{"compound": "titanium molybdenum rhenium sulfide TiMoReS6", "space_group": "P3m1, #156", "method": "r2SCAN+rVV10", "magnetic moment [Bohr magnetons per atom]": 0.1}
{"compound": "Ba2Au2Te2Se", "space_group": "C2/m, #12", "method": "PET-OMat-S (machine-learned potential)", "remark": "without LO-TO splitting", "ω_max(Γ) [cm⁻¹]": 155}
{"compound": "Co2Cu3NiAl6", "space_group": "Pm", "system": "+4.5% uniaxial strain along [001]", "method": "r2SCAN", "electronic density of states near the Fermi level (within about 0.4 eV) [states/eV per atom]": 0.357, "strain energy per atom [meV per atom]": 16.66, "σ_uniaxial (tensile > 0) [GPa]": 9.831}
{"compound": "W-Cu compound WCu7", "space_group": "Fm-3m, #225", "system": "on the lattice of WRh7", "method": "PET-OMat-S (machine-learned potential)", "longitudinal sound speed in the polycrystalline material [km s⁻¹]": 3.630, "speed of sound (shear waves, polycrystal) [km s⁻¹]": 1.709, "Debye temperature from elastic constants [K]": 236.3}
{"compound": "RbCoC4O4", "space_group": "I-4", "method": "PET-OMat-S (machine-learned potential)", "remark": "without LO-TO splitting", "ω_max(Γ) [cm⁻¹]": 1998}
{"compound": "cesium neptunium copper sulfide CsNpCuS3", "space_group": "Cmcm, #63", "experimental value": "a = 3.964, b = 15.162, c = 10.203 Å (single crystal, 100 K, single-crystal X-ray diffraction, on the paper's own axes)", "method": "PBEsol", "cell length a [Å]": 3.924, "lattice parameter b [Å]": 15.11, "unit-cell edge length c [Å]": 10.07, "mass per unit volume [g/cm³]": 5.892, "average nearest-neighbor distance ⟨d_NN⟩ [Å]": 2.545, "min. S–1NN distance [Å]": 2.276}
{"compound": "C10H6Al2F4N4", "space_group": "C2/m, #12", "system": "on the lattice of C10H6Ga2F4N4", "method": "HSE06+D3", "average nearest-neighbor distance ⟨d_NN⟩ [Å]": 1.285, "average distance from the Al site to its 4 nearest neighbors [Å]": 1.775}
{"compound": "PtNi4Al5", "space_group": "P4/m", "system": "-3% biaxial strain in the (001) plane", "method": "r2SCAN", "electronic density of states near the Fermi level (within about 0.2 eV) [states/eV per atom]": 0.385, "strain energy per atom [meV per atom]": 7.987, "mean in-plane stress σ_∥ (positive = tensile) [GPa]": -2.624}
{"compound": "CsKNH5", "space_group": "Cm, #8", "method": "PET-MAD-S 1.6 (machine-learned potential)", "ΔE_f [eV atom⁻¹]": -0.2}
{"compound": "Pt-Cd compound PtCd7", "space_group": "Fm-3m, #225", "method": "SevenNet-l3i5 (machine-learned potential)", "remark": "without LO-TO splitting", "ω_max(Γ) [cm⁻¹]": 159}
{"compound": "NbRu5CuAl5", "space_group": "I-4m2", "method": "HSEsol+SOC", "electronic density of states near the Fermi level (within about 0.4 eV) [states/eV per atom]": 0.235}
{"compound": "Nb-Mo-Cu-Al compound NbMoCu2Al4", "space_group": "C2, #5", "method": "PBEsol", "remark": "doubtful: it relaxed to a cell whose proportions differ from the given one's by over 8%", "ΔE_f [eV atom⁻¹]": -0.2}